Computed values

At the DFT (PBE) level, a (001) film of NiFe (about 9 Å thick ({110} on the underlying cubic axes), with Cu for the outermost Fe) shows a net magnetization of 1.31 Bohr magnetons per atom. According to PBE+D3(BJ), a two-dimensional (2D) nanosheet of 2H β-gallium selenide (1L) has a calculated min. direct gap of 2.152 eV. When bulk GaSe (P63/mmc) is measured, the smallest direct gap is 1.97 eV (powder, diffuse reflectance). At the DFT (PBE) level, the (0001) surface of hexagonal Na3Sb (P63/mmc) (4.7 Å film) shows a calculated band gap of 0.65 eV. When Na3Sb (hexagonal, Na3As type, P63/mmc) is measured, the band gap is 1.1 eV (n-type). At the DFT (PBE) level, the (100) surface of CuSnO2 (P4/nmm) (7.6 Å film) shows a work function φ of 4.58 eV.